First-principles data

Task: estimate the rMS-RPBEl result for rhombohedral barium bismuth oxide (-0.8% uniaxial deformation along [0001]).
Answer: volume 17 Å³ per atom
In the lab, unstrained BaBiO3 (R-3) shows a volume of 16.52 Å³/atom (diffraction).

Task: estimate the PET-MAD-S 1.6 (machine-learned potential) result for ordered Mg0.6Zn0.4Se0.4Te0.6 in R3m (+1% (10-10) biaxial strain).
Answer: volume 29 Å³ per atom